Simulation summary

At the r2SCAN level, Mg2TaIr3 (P-3m1) shows a volume of 15.1 Å³ per atom.
According to r2SCAN+U, Ni₂BaF₆ (No. 162) has an elongation of the equilibrium shape of 1, a flatness of the equilibrium shape of 1.06, a mean surface energy of the equilibrium shape of 0.53 J/m², a formation energy of a 5 nm particle of -2.867 eV per atom and a sphericity of the equilibrium shape of 0.91.
According to r2SCAN, a (1 0 2) slab of GaPt₂Sr₃ (No. 62) has a work function of 2.64 eV.
According to r2SCAN, Hf₅Sc₅Si₆ (No. 38) has a shear modulus of 76 GPa and a Young's modulus of 186 GPa.
According to r2SCAN, Ni₅O₁₂As₂ (No. 12) has an elongation of the equilibrium shape of 1.08, a flatness of the equilibrium shape of 1.1, a share of the equilibrium shape on its main form of face of 29 %, a mean surface energy of the equilibrium shape of 1.023 J/m², a formation energy of a 5 nm particle of -1.058 eV per atom and a sphericity of the equilibrium shape of 0.92.
At the r2SCAN level, BiAs (No. 160) shows an energy of the cheapest swap of two unlike atoms of 0.59 eV.
According to r2SCAN+rVV10, ferroelectric NbLiO₃ (No. 161) has a mean linear thermal expansion at 300 K in the full quasi-harmonic approximation by r2SCAN of 12.6 10⁻⁶/K, a share of the positive part of the expansion at 300 K that modes with a negative Grüneisen parameter cancel, by r2SCAN of 0.00 %, a lowest thermal expansion in any direction at 300 K by r2SCAN of 5.6 10⁻⁶/K and a highest thermal expansion in any direction at 300 K by r2SCAN of 15.0 10⁻⁶/K. Experimentally, it has a linear thermal expansion coefficient of 11.1 10⁻⁶/K (polycrystal, 293 K).
At the HSE06 level, rhombohedral GaLaO₃ shows a volume of 11.8 Å³ per atom. In experiments on it, the volume is 11.91 Å³/atom (diffraction).